Formula  Symmetry  Case  Theory  Remark  Result  measured
RbCrTeS  Cm  -  PBEsol  -  bulk modulus 43 GPa  -
ScAlN2  R3m  -  PET-OMAD-S (machine-learned potential)  -  shear modulus (Hill average) 62.08 GPa; Young's modulus (Hill average) 165.3 GPa; elastic constant C11 273.4 GPa; elastic constant C12 111.6 GPa; elastic constant C13 93.56 GPa; elastic constant C33 325.9 GPa  -
Cd2Hg2SSeTe2  Amm2  -  optB88-vdW  -  highest zone-centre vibration of the computed cell 231.0 cm⁻¹; energy of mixing from Hg4SSeTe2 and Cd4SSeTe2 in the Amm2 structure 1.992 meV/atom  -
SrSn2  Pnma  -  PBEsol  -  volume 30.8 Å³ per atom  -
PtPd2In  P4/mmm  -  rev-vdW-DF2  -  volume 16.3 Å³ per atom  -
calcium metastannate (CaSnO3)  Cmcm  +2% uniaxial strain parallel to [100]  r²SCAN  -  static dielectric constant 13.0  unstrained CaSnO3 (perovskite, Pnma): static permittivity = 14 (ceramic, 293 K, at 1 MHz)
W2MoPt  P4/mmm  -  PBEsol  -  formation energy -0.05 eV per atom  -
stannite Cu2HgGeS4  I-42m  +0.5% isotropic strain within the (110) plane  r2SCAN+SOC  -  energy relative to the unstrained cell 0.417 meV/atom; mean in-plane stress, positive in tension 0.673 GPa  -
SrPdPt2O6  Cmmm  -  GAM  -  density of states within about 0.2 eV of the Fermi level 0.207 states/eV per atom  -
GaAl2N3  P-3m1  +1% uniaxial strain parallel to [11-20]  HSE06  -  calculated smallest direct gap 5.503 eV  GaAl2N3 (alloy, P63mc): band gap = 4.87 eV (film, optical transmittance and reflectance)
zinc telluride (ZnTe)  F-43m  +0.5% uniaxial strain parallel to [111]  PET-OMat-S (machine-learned potential)  -  mean lattice thermal conductivity at 300 K 13.38 W/(m K); lattice thermal conductivity across the c axis at 300 K 13.32 W/(m K); lattice thermal conductivity along the c axis at 300 K 13.51 W/(m K); mean lattice thermal conductivity at 300 K with a single isotope of each element 13.78 W/(m K)  unstrained ZnTe (F-43m): thermal conductivity = 18 W/(m K) (300 K); unstrained ZnTe (cubic, F-43m): thermal conductivity = 0.18 W/(cm K) (300 K)
Nb3CrC4  Pm-3m  +2% isotropic strain within the (001) plane  HSE06  -  magnetic moment 0.30 μB per atom  -
InAl2N3  P3m1  +1.5% isotropic strain within the (10-10) plane  AK13  -  mean electronic relative permittivity 4.947; long-wavelength refractive index (mean over directions) 2.224  -
La2AgIn3  P3m1  pressure: 4.5 GPa  PBEsol  -  density of states within about 0.2 eV of the Fermi level 0.423 states/eV per atom  -
K4HClBr2  P2/m  +2.25% isotropic strain within the (001) plane  HSE06+BSE  -  binding energy of the lowest direct exciton 1.541 eV; energy of the lowest bright exciton 3.414 eV; refractive index at 589 nm with excitons 1.861  -
ScNi2Ga2  I4/mmm  -  PBEsol  -  density 6.844 g/cm³; mean distance to the nearest neighbour 2.449 Å; lattice constant a 3.742 Å; lattice constant c 10.46 Å; mean distance from the Ga site to its 5 nearest neighbours 2.355 Å  -
Pb2Sn2HgS5  Cm  +0.75% isotropic strain within the (010) plane  HSE06  -  longest distance from S to its first shell of neighbours 3.209 Å; strain normal to the (010) plane -0.439 %  -
CrRu5  Cmmm  -  PBEsol  doubtful  density 11.79 g/cm³; lattice constant b 11.23 Å  -
tantalum monophosphide (TaP)  I41md  +0.8% isotropic strain within the (001) plane  LDA  -  lowest optical phonon at the zone centre (negative if imaginary) 144.2 cm⁻¹  -
Sr3VAsO8  R3m  -  r2SCAN+D3(BJ)-ATM  -  calculated band gap 4.36 eV  -
Ba2Ca2O2SeTe  P3m1  -  PBEsol  -  hole mass (harmonic mean over directions) 0.812 m_e; shear modulus (Hill average) 17.01 GPa; Young's modulus (Hill average) 45.20 GPa; elastic constant C11 62.49 GPa; elastic constant C12 34.03 GPa  -
L12 TiPd3  -  +1.5% isotropic strain within the (111) plane  r2SCAN+rVV10  -  volume 15.0 Å³ per atom  unstrained TiPd3 (Pm-3m): volume = 13.94 Å³/atom (diffraction)
calcium monoaluminate (CaAl2O4)  P21/m  -  LDA  -  formation energy -3.40 eV per atom  CaAl2O4 (P21/c): formation enthalpy = -2326.3 kJ/mol (298.15 K)
CdMg3Se3Te  R3m  -  r²SCAN  -  electron effective mass 0.20 electron masses  -